formula; symmetry; functional; atomic volume [A^3/atom]; observed
Y2Ir6B; Fm-3m; DFT-PBEsol; 15.1; -
Ca4Pd2CuAgP4; Imm2; DFT-PBEsol; 19.3; -
Ac4Cu2Ag2O4SeS3; Fmm2; MACE-MPA-0 (machine-learned potential); 20.0; -
Y4Ni8AlGaGe6; I-42m; DFT-HSE06; 15.8; -
Ti3Ni; Cmcm; DFT-r2SCAN; 15.3; -
Hf4Ir4Co4Zn3In; P-43m; DFT-PBEsol; 14.6; -
Sc2Te3; R-3; SCAN+rVV10; 30.1; Sc2Te3 (Fddd): volume 29.41 Å³/atom (298 K, diffraction)
RhTeBr; R3m; rVV10; 26.1; -
LaAgMo2O8; I-4; PET-OMat-S (machine-learned potential); 14.4; -
CdZnSeTe; Cc; DFT-HSE06; 28.8; -
LaPt2B2C; I4/mmm; DFT-PBEsol; 13.2; -
ScAlAs2S8; P-4; DFT-r2SCAN; 25.7; -